Computed values

At the DFT-LDA level, TiVN₂ in Pmm2 (+1% biaxial strain in the (010) plane) shows a density of states N(E) averaged over approximately EF ± 0.2 eV of 0.771 states/eV per atom, a ⟨vF⟩ of 2.177 10⁵ m/s, a strain energy Es of 4.016 meV atom⁻¹ and an average in-plane normal stress (+ tensile, − compressive) of 7.519 GPa. According to MACE-MPA-0 (machine-learned potential), GaAlN₂ in P3m1 (P3m1 order with 50% unlike pairs) has a ΔE relative to the P3m1 ordered structure (33% unlike pairs) of 1.445 meV atom⁻¹. According to GGA-PBE, Al2SeS in Pmn21 (+1.6% uniaxial strain along [100]) has a strain energy Es of 1.520 meV atom⁻¹ and a uniaxial stress σ (positive in tension) of 1.216 GPa. According to vdW-DF-C09, PbCaTiSnO₆ in F4̄3m has a ΔHf of -2.45 eV atom⁻¹. According to GGA-PBEsol, Sr₂RuTaO₆ in P4/mmm (+0.75% uniaxial strain along [110]) has a magnetic moment of 0.10 μB per atom. According to r2SCAN+D3(BJ)-ATM, LaSc₂LuO₆ in R3 has a frequency of the lowest Γ-point optical mode (negative values denote imaginary frequencies) of 110.8 cm^-1. According to GGA-PBEsol, CrB₂ in P6₃/mmc (at 8 GPa) has a density of states N(E) averaged over approximately EF ± 0.4 eV of 0.354 states/eV per atom. According to GGA-PBEsol, Fe₃PtB₄ in Imm2 has a ΔHf of -0.28 eV atom⁻¹. At the GGA-PBEsol level, cubic perovskite KNiF₃ (remark: not the ground state) shows a ΔHf of -2.15 eV atom⁻¹. At the PBE+D3(BJ) level, As₃Sb in Pm (at 2 GPa) shows a frequency of the lowest Γ-point optical mode (negative values denote imaginary frequencies) of 61.01 cm^-1. According to HSE06@PBE, CaZrO₃ in P3m1 has a computed Eg of 5.54 eV. At the GGA-PBEsol level, Pt₂Co₂GeSi₃ in Pm shows a min. Co–1NN distance of 2.316 angstrom and a longest Co bond length in the first coordination shell of 2.950 angstrom. According to GGA-PBEsol, LiMgPtSn in F4̄3m has a frequency of the lowest Γ-point optical mode (negative values denote imaginary frequencies) of 120.4 cm^-1. According to GGA-PBEsol, anhydrite (CaSO4) in Cmcm (-0.8% biaxial strain in the (001) plane) has a longest Ca bond length in the first coordination shell of 2.506 angstrom and a perpendicular strain ε⊥ along the (001) normal of 0.262 %. According to SevenNet-l3i5 (machine-learned potential), Pb₃HfTi₂O₉ in P4mm has an elastic stiffness coefficient c44 of 20.91 GPa, a νH of 0.304, a longitudinal acoustic velocity (polycrystalline average) of 3.344 km/s, a transverse elastic wave velocity in the polycrystal of 1.775 km/s and a Debye temperature from elastic constants of 244.1 K. At the PBE+D3(BJ) level, Ag₃Cl₂Br in P6̄m2 shows an electron effective mass m* of 0.23 m_0. At the DFT-LDA level, FeCoPtNi in Pmmm (+1.6% biaxial strain in the (010) plane, other dimensions held) shows a computed Eg of 0.00 eV. At the mBJ level, Al₃InN₄ in Cm (+1.5% uniaxial strain along [010], other dimensions held) shows an electron effective mass m* of 0.29 m_0. At the RPBE level, an ultrathin sheet of HfSe₂ shows an average two-dimensional elastic modulus E2D of 66.76 N/m. According to rev-vdW-DF2, Sc₃InN₄ in C2/m has a ΔHf of -1.58 eV atom⁻¹. As measured, WSe2 (P63/mmc) has a highest zone-centre phonon of 310 cm⁻¹ (resonant Raman scattering). According to r2SCAN+rVV10, 2H-WSe2 in P63/mmc (remark: without LO-TO splitting) has a top zone-centre optical mode of 311 cm^-1. According to revPBE, Fe₂TiO₅ in Cmc2₁ has a magnetic moment of 0.00 μB per atom. When KI (Fm-3m) is measured, the density is 3.13 g/cm³ (theoretical density). At the GGA-PBE level, KI in P6₃/mmc shows a lattice parameter along the a axis of 4.974 angstrom, a length of lattice vector c of 8.686 angstrom, a theoretical density of 2.963 g/cm^3, an average nearest-neighbor distance ⟨dNN⟩ of 3.600 angstrom, a min. I–1NN distance of 3.600 angstrom and a longest I bond length in the first coordination shell of 3.600 angstrom. According to GGA-PBEsol, Ru2IrNi in P3m1 has a volume of 12.9 Å³/atom. At the r2SCAN+rVV10 level, SnPb in Fm3̄m (remark: doubtful) shows a ⟨vF⟩ of 14.98 10⁵ m/s. According to GGA-PBE, rutile GeO₂ (+2% biaxial strain in the (001) plane) has a frequency of the lowest Γ-point optical mode (negative values denote imaginary frequencies) of 159.1 cm^-1. According to r²SCAN, antifluorite Rb2S in Fm-3m (-2% biaxial strain in the (001) plane) has a frequency of the lowest Γ-point optical mode (negative values denote imaginary frequencies) of 81.14 cm^-1. At the PBEsol+D3(BJ)-ATM level, ZrReS₄ in P6̄m2 (on the lattice of MoReS4) shows a computed Eg of 0.00 eV. According to r2SCAN+rVV10, HfTiPtSe6 in P3m1 has a density of states N(E) averaged over approximately EF ± 0.2 eV of 0.172 states/eV per atom. According to GGA-PBEsol, CsKF₂ in P4/mmm (on the lattice of CsRbF2) has a computed Eg of 4.91 eV. According to r²SCAN, Ge₄ScBi₃Te₁₀ in Pm has a ⟨dNN⟩ (Sc site, 6-fold coordination) of 2.993 angstrom. According to revPBE, CoAuCuIn in F4̄3m (remark: doubtful: it includes the strain energy of another functional's geometry) has a ΔHf of 0.19 eV atom⁻¹.